First-principles data

PBE gives Ga5AlP5As (Cm) (at 0.5 GPa) a mean atomic volume of 22 Å³ per atom.
EAM (force field) gives Fe (Fm-3m) (-0.8% biaxial strain in the (001) plane) a mean atomic volume of 12 Å³ per atom. In the lab, unstrained Fe (Im-3m) shows a volume of 11.78 Å³/atom (298 K, diffraction).
PBE predicts that the barium zinc sulfide Ba2ZnS3 (Pnma, no. 62) (biaxial ε∥ = -1.5%, (001) plane) has a mean atomic volume of 27 Å³ per atom. As measured, unstrained Ba2ZnS3 (Pnma) has a volume of 26.74 Å³/atom (diffraction).
PET-OMat-S (machine-learned potential) gives the manganese nickel antimonide MnNi2Sb (P42/mmc, no. 131) (remark: not the ground state) a mean atomic volume of 14 Å³ per atom. As measured, MnNi2Sb (Fm-3m) has a volume of 13.50 Å³/atom (diffraction).
AM05 gives ordered Sc0.25Ga0.25Al0.5N (P4/mmm, no. 123) a mean atomic volume of 9 Å³ per atom.
PET-OMAD-S (machine-learned potential) gives Cs2GeCl3I3 (R3m) (-0.75% uniaxial strain along [0001]) a mean atomic volume of 36 Å³ per atom.
PET-OMat-S (machine-learned potential) gives ErPtCu4 intermetallic (F-43m, no. 216) a mean atomic volume of 14 Å³ per atom.
SevenNet-0 (machine-learned potential) gives CoPd (R-3m) (at 1.5 GPa) a mean atomic volume of 13 Å³ per atom.
PBE gives the titanium nitride TiN (biaxial ε∥ = +0.75%, (001) plane) a mean atomic volume of 10 Å³ per atom. In experiments on unstrained TiN (Fm-3m), the volume is 9.51 Å³/atom (diffraction).
PBE gives ordered Zr0.5Hf0.5C (P4/mmm, no. 123) a mean atomic volume of 13 Å³ per atom.
PBEsol+D3(BJ) gives In2GaAs3 (P63mc) a mean atomic volume of 26 Å³ per atom.
PBEsol gives the gold indium antimonide Au4InSb (F-43m, no. 216) (at 2 gigapascals) a mean atomic volume of 20 Å³ per atom.
r2SCAN predicts that Ca3GeS (Imma, no. 74) has a mean atomic volume of 28 Å³ per atom.
MACE-MPA-0 (machine-learned potential) gives B3Al2As5 (C2, no. 5) a mean atomic volume of 17 Å³ per atom.
MACE-MPA-0 (machine-learned potential) gives the titanium niobium tantalum carbide Ti2NbTa2C5 (R3m, no. 160) (biaxial ε∥ = -0.5%, (10-10) plane) a mean atomic volume of 11 Å³ per atom.
r2SCAN gives Ba2CuTeSe6 (I4/m, no. 87) (at 0.5 gigapascals) a mean atomic volume of 28 Å³ per atom.
WC gives the titanium niobium oxide TiNbO4 (I-4m2, no. 119) (uniaxial strain ε = +0.8% along [110]) a mean atomic volume of 12 Å³ per atom.
PBE gives ordered In0.5Ga0.5P0.5Sb0.5 (Pmm2, no. 25) a mean atomic volume of 28 Å³ per atom.
PBE predicts that ZrNbCN (P3m1, no. 156) has a mean atomic volume of 12 Å³ per atom.
PET-OMat-S (machine-learned potential) predicts that Fe3Ni5Zn2 (P4/mmm) (-1.5% biaxial strain in the (001) plane) has a mean atomic volume of 11 Å³ per atom.
PBE gives CuGaSiO4 (Cc) (+1.5% biaxial strain in the (001) plane) a mean atomic volume of 12 Å³ per atom.
PBE gives ZrTi2Si2Ge (Cmmm, no. 65) a mean atomic volume of 16 Å³ per atom.
LDA predicts that Zr2Ni (I4/mcm) (+2.4% biaxial strain in the (001) plane) has a mean atomic volume of 18 Å³ per atom. Experiment gives unstrained Zr2Ni (I4/mcm) a volume of 18.32 Å³/atom (diffraction).
LDA gives the indium gallium antimonide In2GaSb3 (Imm2, no. 44) a mean atomic volume of 32 Å³ per atom.